Within PET-MAD-S 1.6 (machine-learned potential), TaW4Cr4 (space group I4/mmm) (at 3 GPa) is found to have a volume per atom of 14.0 A^3/atom.
Within r²SCAN, InGa6N4As3 (space group R3m, #160) (+1% (0001) biaxial strain) is found to have a volume per atom of 16.8 A^3/atom.
L12 TiRh3 (+3.6% (110) biaxial strain) was studied in GGA-PBEsol, where its volume per atom equals 14.5 A^3/atom. Experiment gives unstrained TiRh3 (Pm-3m) a volume of 13.96 Å³/atom (diffraction).
MgTaNi2 (space group P4/mmm, #123) was studied in SevenNet-l3i5 (machine-learned potential), where its volume per atom equals 14.9 A^3/atom.
rock-salt scandium mononitride (+1.5% (110) biaxial strain) was studied in OFR2, where its volume per atom equals 11.6 A^3/atom. Measurements on unstrained ScN (Fm-3m) find a volume of 11.46 Å³/atom (diffraction).
Within GGA-PBEsol, CdSnSTe (space group R3m, #160) is found to have a volume per atom of 25.1 A^3/atom.
CaLa2Se3 (space group P-3m1) was studied in r²SCAN, where its volume per atom equals 27.8 A^3/atom.
D023 Pd3In (-1% (001) biaxial strain) was studied in PET-OMat-S (machine-learned potential), where its volume per atom equals 16.3 A^3/atom.
Within r²SCAN, Si5C3 (space group P-4m2, #115) (at 3 GPa) is found to have a volume per atom of 11.8 A^3/atom.
Within MACE-MPA-0 (machine-learned potential), MgLa3O (space group Pm-3m, #221) (+2% strain applied along the [001] axis) is found to have a volume per atom of 26.7 A^3/atom.
La2Pt (space group Pnma, #62) was studied in GGA-PBEsol, where its volume per atom equals 27.5 A^3/atom.
ThPb (space group R-3m, #166) was studied in GGA-PBEsol, where its volume per atom equals 29.2 A^3/atom. Measurements on ThPb (I41/amd) find a volume of 29.15 Å³/atom (diffraction).
Sc3BiN (space group Pm-3m, #221) was studied in PET-OMat-S (machine-learned potential), where its volume per atom equals 18.3 A^3/atom.
Zr2NbCo2 (space group Immm, #71) was studied in PET-OMat-S (machine-learned potential), where its volume per atom equals 17.1 A^3/atom.
Within PET-OMat-S+D3(BJ) (machine-learned potential), K2PbBr6 (space group I4/m, #87) is found to have a volume per atom of 33.2 A^3/atom.
rock-salt titanium(II) oxide was studied in mBEEF, where its volume per atom equals 9.8 A^3/atom. Experimentally, it has a volume of 9.89 Å³/atom (diffraction).
Na2PbSiSe4 (space group I-42m, #121) was studied in WC, where its volume per atom equals 26.9 A^3/atom.
Mo2RuCo3 (space group R-3m, #166) was studied in r²SCAN, where its volume per atom equals 12.9 A^3/atom.
Within SOGGA, MgSc2HfN4 (space group P2/m, #10) is found to have a volume per atom of 11.0 A^3/atom.
Within LDA, Zr4Se2TeS5 (space group Cm, #8) is found to have a volume per atom of 23.0 A^3/atom.
Within HISS, Sn4C2TeSe (space group P-6m2, #187) (at 3 GPa) is found to have a volume per atom of 19.1 A^3/atom.
cubic lanthanum cobalt oxide (space group Pm-3m, #221) was studied in r²SCAN, where its volume per atom equals 11.1 A^3/atom. When LaCoO3 (Pm-3m) is measured, the volume is 11.15 Å³/atom (diffraction).
Within r²SCAN, CsIF2 (space group R-3m, #166) is found to have a volume per atom of 32.8 A^3/atom.
Within rev-vdW-DF2, Sn3S2Se4 (space group P-3m1, #164) (P-3m1 ordering, 33% unlike pairs) is found to have a volume per atom of 25.2 A^3/atom.
NbW3S3Se5 (space group P3m1, #156) (at 3 GPa) was studied in r²SCAN+D3(BJ), where its volume per atom equals 18.8 A^3/atom.
Li3Ge (space group Fm-3m) was studied in GAM, where its volume per atom equals 16.2 A^3/atom.
Within PET-OMAD-S+D3(BJ) (machine-learned potential), Ag2HgGeS4 (space group I-42m, #121) is found to have a volume per atom of 21.7 A^3/atom.
Within HISS, WCo2 (space group C2/m, #12) (at 3 GPa) is found to have a volume per atom of 11.5 A^3/atom.
rock-salt scandium monophosphide was studied in rSCAN, where its volume per atom equals 18.7 A^3/atom. Experimentally, ScP (Fm-3m) has a volume of 18.74 Å³/atom (diffraction).
SrZrSe3 (space group Pnma) (+0.5% uniaxial strain along [001]) was studied in MACE-MPA-0 (machine-learned potential), where its volume per atom equals 26.6 A^3/atom.
ScInCS (space group P2/m, #10) (+1% strain applied along the [001] axis) was studied in GGA-PBEsol, where its volume per atom equals 15.7 A^3/atom.
Within MACE-MPA-0 (machine-learned potential), TiMnFePt (space group F-43m, #216) (+0.75% (001) biaxial strain) is found to have a volume per atom of 14.3 A^3/atom.